Computed values

Compound & Symmetry & Theory & Result & expt. \\
\hline
ScGaO3 & R3c & r²SCAN & D$_{calc}$ 5.097 g/cm³; average nearest-neighbour interatomic distance 1.957 Å; cell length a 5.168 Å; c 13.75 Å; average distance from Ga to its 6 nearest neighbors 2.017 Å & - \\
LaLuB12 & Fm-3m & r²SCAN & D$_{calc}$ 5.296 g/cm³; average nearest-neighbour interatomic distance 1.835 Å; cell length a 8.224 Å; average distance from Lu to its 24 nearest neighbors 3.021 Å; average distance from La to its 24 nearest neighbors 3.021 Å & - \\
Zn$_{2}$SiGeN$_{4}$ & Pc, #7 & GGA-PBEsol & D$_{calc}$ 5.531 g/cm³; average nearest-neighbour interatomic distance 1.845 Å; cell length a 5.110 Å; b-axis length 6.331 Å; c 5.337 Å; β (conventional cell) 90.02 ° & - \\
IrPtRh$_{2}$Ni$_{2}$Al$_{6}$ & I4mm, #107 & GGA-PBE & D$_{calc}$ 9.075 g/cm³; average nearest-neighbour interatomic distance 2.544 Å; cell length a 4.157 Å; c 18.48 Å; average distance from Ir to its 14 nearest neighbors 2.796 Å; average distance from Pt to its 14 nearest neighbors 2.806 Å & - \\
Pt$_{2}$CdIn$_{3}$Zn$_{2}$ & I4mm, #107 & GGA-PBEsol & D$_{calc}$ 11.34 g/cm³; average nearest-neighbour interatomic distance 2.783 Å; cell length a 5.053 Å; c 11.22 Å; average distance from Cd to its 10 nearest neighbors 2.864 Å; average distance from In to its 10 nearest neighbors 2.876 Å & - \\
NaLiSc$_{4}$Au$_{2}$O$_{8}$ & P$\bar{1}$, #2 & GGA-PBE & D$_{calc}$ 5.427 g/cm³; average nearest-neighbour interatomic distance 2.032 Å; cell length a 6.403 Å; b-axis length 6.487 Å; c 6.494 Å; average distance from Na to its 2 nearest neighbors 2.124 Å & - \\
Cs$_{4}$NaLiSb$_{2}$Cl$_{12}$ & I4/mmm, #139 & GGA-PBEsol & D$_{calc}$ 3.437 g/cm³; average nearest-neighbour interatomic distance 2.816 Å; cell length a 10.61 Å; c 10.56 Å; average distance from Li to its 6 nearest neighbors 2.629 Å; average distance from Na to its 6 nearest neighbors 2.746 Å & - \\
MgZnI$_{4}$ & P2/m, #10 & rev-vdW-DF2 & D$_{calc}$ 4.998 g/cm³; average nearest-neighbour interatomic distance 2.881 Å; average distance from Mg to its 6 nearest neighbors 2.913 Å; average distance from Zn to its 6 nearest neighbors 2.872 Å & - \\
MgCdZn$_{2}$O$_{4}$ & Pm, #6 & GGA-PBE & D$_{calc}$ 5.131 g/cm³; average nearest-neighbour interatomic distance 2.019 Å; cell length a 5.427 Å; b-axis length 3.362 Å; c 5.880 Å; β (conventional cell) 90.22 ° & - \\
θ-aluminum oxide & C2/m, #12 & GGA-PBEsol & D$_{calc}$ 3.591 g/cm³; average nearest-neighbour interatomic distance 1.792 Å; cell length a 11.81 Å; b-axis length 2.921 Å; c 5.637 Å; β (conventional cell) 104.1 ° & density = 3.56 g/cm³ (θ, monoclinic), a = 11.795, b = 2.91, c = 5.621 Å (powder, diffraction structure refinement, on the paper's own axes) \\
Mo$_{3}$W & Fm$\bar{3}$m, #225 & GGA-PBEsol & D$_{calc}$ 12.68 g/cm³; average nearest-neighbour interatomic distance 2.717 Å; cell length a 6.274 Å; average distance from Mo to its 8 nearest neighbors 2.717 Å; average distance from W to its 8 nearest neighbors 2.717 Å & - \\
HfSnSi$_{2}$O$_{8}$ & Imm2, #44 & GGA-PBEsol & D$_{calc}$ 6.604 g/cm³; average nearest-neighbour interatomic distance 1.811 Å; cell length a 6.348 Å; b-axis length 6.413 Å; c 5.946 Å; average distance from Sn to its 6 nearest neighbors 2.045 Å & - \\
rock-salt ScN & Fm-3m & GGA-PBEsol & D$_{calc}$ 4.377 g/cm³; average nearest-neighbour interatomic distance 2.236 Å; average distance from Sc to its 6 nearest neighbors 2.236 Å & density = 4.21 g/cm³ (cubic, theoretical (fully dense) density) \\
CsPbCl3 & Amm2 & GGA-PBE & D$_{calc}$ 4.035 g/cm³; average nearest-neighbour interatomic distance 3.036 Å; cell length a 5.794 Å; b-axis length 11.26 Å; c 11.26 Å; average distance from Cl to its 2 nearest neighbors 2.893 Å & CsPbCl3 (cubic perovskite, Pm-3m): density = 4.168 g/cm³ (323 K, X-ray density) \\
In3GaN2As2 & Fmm2 & GGA-PBEsol & D$_{calc}$ 6.198 g/cm³; average nearest-neighbour interatomic distance 2.198 Å; cell length a 7.486 Å; b-axis length 7.772 Å; c 10.90 Å; average distance from Ga to its 2 nearest neighbors 1.998 Å & - \\
ZnZr$_{2}$PdIn & Cmmm, #65 & GGA-PBE & D$_{calc}$ 7.961 g/cm³; average nearest-neighbour interatomic distance 2.736 Å; cell length a 10.53 Å; b-axis length 10.68 Å; c 3.481 Å; average distance from Pd to its 9 nearest neighbors 2.827 Å & - \\
In$_{5}$AlGa$_{2}$Te$_{8}$ & C2, #5 & r²SCAN & D$_{calc}$ 5.751 g/cm³; average nearest-neighbour interatomic distance 2.776 Å; cell length a 12.00 Å; b-axis length 7.040 Å; c 12.04 Å; β (conventional cell) 90.10 ° & - \\
Ba$_{2}$Sn$_{5}$Ge & Amm2, #38 & LDA & D$_{calc}$ 6.835 g/cm³; average nearest-neighbour interatomic distance 3.091 Å; cell length a 5.259 Å; b-axis length 6.994 Å; c 12.43 Å; average distance from Sn to its 10 nearest neighbors 3.281 Å & - \\
Cs$_{2}$FH$_{5}$Mn & I4mm & GGA-PBEsol & D$_{calc}$ 3.383 g/cm³; average nearest-neighbour interatomic distance 1.972 Å; cell length a 6.133 Å; c 9.000 Å; mean nearest-neighbor distance d$_{NN}$(F) 1.884 Å; mean nearest-neighbor distance d$_{NN}$(H) 1.627 Å & - \\
ZnGeO$_{3}$ (zinc metagermanate) & R32, #155 & GGA-PBE & D$_{calc}$ 6.028 g/cm³; average nearest-neighbour interatomic distance 1.951 Å; cell length a 5.126 Å; c 13.51 Å; average distance from Ge to its 6 nearest neighbors 1.949 Å & - \\
In$_{2}$Ga$_{2}$AlP$_{2}$As$_{3}$ & Cm, #8 & r²SCAN & D$_{calc}$ 4.755 g/cm³; average nearest-neighbour interatomic distance 2.442 Å; cell length a 21.15 Å; b-axis length 4.055 Å; c 5.776 Å; β (conventional cell) 105.7 ° & - \\
SnC2Si5 & Cm & r²SCAN & D$_{calc}$ 3.861 g/cm³; average nearest-neighbour interatomic distance 2.043 Å; cell length a 15.14 Å; b-axis length 3.036 Å; c 5.326 Å; β (conventional cell) 95.81 ° & - \\
Co2Ta5NbS12 & P321 & GGA-PBEsol & D$_{calc}$ 7.790 g/cm³; average nearest-neighbour interatomic distance 2.333 Å; cell length a 5.671 Å; c 11.48 Å; average distance from Ta to its 6 nearest neighbors 2.460 Å; average distance from Nb to its 6 nearest neighbors 2.462 Å & - \\
Ti$_{4}$TaNbMoAl$_{9}$ & Pmmm, #47 & LDA & D$_{calc}$ 5.441 g/cm³; average nearest-neighbour interatomic distance 2.756 Å; cell length a 5.533 Å; b-axis length 5.535 Å; c 8.013 Å; average distance from Nb to its 12 nearest neighbors 2.802 Å & - \\
CdZnAs$_{2}$S$_{6}$ & C2, #5 & PBE+D3(BJ) & D$_{calc}$ 4.025 g/cm³; average nearest-neighbour interatomic distance 2.272 Å; cell length a 6.178 Å; b-axis length 10.71 Å; c 6.801 Å; β (conventional cell) 107.6 ° & - \\
Ti2MoWS8 & Pm & r²SCAN+D3(BJ) & D$_{calc}$ 4.770 g/cm³; average nearest-neighbour interatomic distance 2.411 Å; cell length a 5.620 Å; b-axis length 3.243 Å; c 12.22 Å; β (conventional cell) 98.83 ° & - \\
TaSnSi$_{8}$C$_{10}$ & Pm, #6 & GGA-PBE & D$_{calc}$ 4.684 g/cm³; average nearest-neighbour interatomic distance 1.919 Å; cell length a 5.443 Å; b-axis length 3.160 Å; c 13.41 Å; β (conventional cell) 98.09 ° & - \\
Ca$_{2}$WSeO$_{8}$ & I$\bar{4}$, #82 & GGA-PBE & D$_{calc}$ 4.915 g/cm³; average nearest-neighbour interatomic distance 1.863 Å; cell length a 5.223 Å; c 11.67 Å; average distance from Se to its 4 nearest neighbors 1.682 Å; average distance from W to its 4 nearest neighbors 1.808 Å & - \\
Al$_{6}$AsP$_{2}$Sb$_{3}$ & Cm, #8 & GGA-PBE & D$_{calc}$ 3.573 g/cm³; average nearest-neighbour interatomic distance 2.483 Å; cell length a 7.219 Å; b-axis length 12.51 Å; c 7.247 Å; β (conventional cell) 109.4 ° & - \\
Pd$_{5}$PtGe$_{3}$ & Amm2, #38 & r²SCAN & D$_{calc}$ 11.48 g/cm³; average nearest-neighbour interatomic distance 2.519 Å; cell length a 3.583 Å; b-axis length 11.49 Å; c 6.640 Å; average distance from Pt to its 10 nearest neighbors 2.762 Å & - \\
Pb$_{2}$Si$_{4}$C$_{5}$Ge & Pm, #6 & GGA-PBE & D$_{calc}$ 6.237 g/cm³; average nearest-neighbour interatomic distance 1.981 Å; cell length a 6.079 Å; b-axis length 3.307 Å; c 8.737 Å; β (conventional cell) 91.76 ° & - \\
Ta$_{2}$NbSi$_{6}$ & C222, #21 & GGA-PBE & D$_{calc}$ 7.816 g/cm³; average nearest-neighbour interatomic distance 2.586 Å; cell length a 4.810 Å; b-axis length 8.335 Å; c 6.606 Å; average distance from Ta to its 10 nearest neighbors 2.716 Å & - \\